{"compound": "delta-H2Ti", "space_group": "Fm-3m, no. 225", "method": "DFT-r2SCAN", "V/N [Å³/atom]": 7.2, "lab value": "volume 7.42 Å³/atom (diffraction)"}
{"compound": "CdGe2Na2S6", "space_group": "Cc, no. 9", "system": "with r2SCAN cell and atomic positions", "method": "an optimally tuned hybrid with spin-orbit coupling", "calculated bandgap energy [eV]": 4.25}
{"compound": "Cs2CuNbSe4", "space_group": "Fddd", "system": "on the r2SCAN+rVV10 structure", "method": "LC-ωPBE", "calculated bandgap energy [eV]": 7.20}
{"compound": "antifluorite Li2Te", "space_group": "Fm-3m", "method": "DFT-r2SCAN", "E_form [eV atom⁻¹]": -1.20, "lab value": "formation enthalpy -85 kcal/mol, or -1.23 eV/atom (298 K)"}
{"compound": "L12 LaPd3", "space_group": "Pm-3m, no. 221", "method": "optB86b-vdW", "lattice constant a [Å]": 4.188, "lab value": "a = 4.234 Å (diffraction)"}
{"compound": "AuCu3-type Pt3Tm", "method": "DFT-PBE", "lattice constant a [Å]": 4.090, "lab value": "a = 4.042 Å (ordered Cu3Au type)"}
{"compound": "Cr2GaC", "space_group": "P63/mmc", "method": "revTPSS", "E_form [eV atom⁻¹]": -0.19}
{"compound": "A15 IrNb3", "method": "optB86b-vdW", "V/N [Å³/atom]": 16.9, "lab value": "volume 16.89 Å³/atom (diffraction)"}
{"compound": "Zr2Ag", "space_group": "I4/mmm", "method": "DFT-r2SCAN", "lattice constant a [Å]": 3.262, "c-axis lattice parameter [Å]": 12.020, "lab value": "a = 3.253 Å (C11b)"}
{"compound": "hexagonal SZn", "method": "DFT-PBEsol", "remark": "of the electrons alone, at long wavelengths", "real part of the refractive index": 2.45, "birefringence magnitude": 0.0256, "lab value": "SZn (phase not stated): refractive index 2.26 (below the gap); SZn (wurtzite, P63mc): size of the birefringence 0.004 (single crystal, at 1400 nm)"}
{"compound": "calcite-type CO3Zn", "method": "MS2", "bulk modulus [GPa]": 133, "lab value": "bulk modulus 124 GPa (compression equation of state)"}
{"compound": "tistarite (O3Ti2)", "method": "DFT-r2SCAN", "atomization energy per atom [eV atom⁻¹]": 6.73, "lab value": "cohesive energy 6.7 eV per atom (heat of atomization of crystalline solid)"}
{"compound": "SnGeS3", "space_group": "P21/c", "system": "on the r2SCAN+rVV10 structure", "method": "G0W0 from r²SCAN, plus r²SCAN's shift by spin-orbit coupling", "calculated bandgap energy [eV]": 2.54, "lab value": "band gap 2.23 eV"}
{"compound": "Bi2Hg3S2Cl8", "space_group": "C2/m", "method": "r²SCANh", "calculated smallest direct gap [eV]": 4.03, "lab value": "band gap 3.26 eV (optical measurement)"}
{"compound": "ClFeO", "space_group": "Pmmn, no. 59", "method": "r²SCAN0", "bulk modulus [GPa]": 33, "lab value": "bulk modulus 45 GPa (ClFeO type, 6 K, XRD equation of state)"}
{"compound": "NdTe2", "space_group": "P4/nmm, no. 129", "method": "SCAN", "E_form [eV atom⁻¹]": -1.41}